formula, symmetry, functional, volume per atom [A^3/atom], lab value
rubidium lanthanum selenide (RbLaSe₂), "R-3m, no. 166", r2SCAN, 34.3, "volume = 33.60 Å³/atom (153 K, diffraction)"
O₉Rb₈Sb₂, "P-1, no. 2", r2SCAN, 23.5, -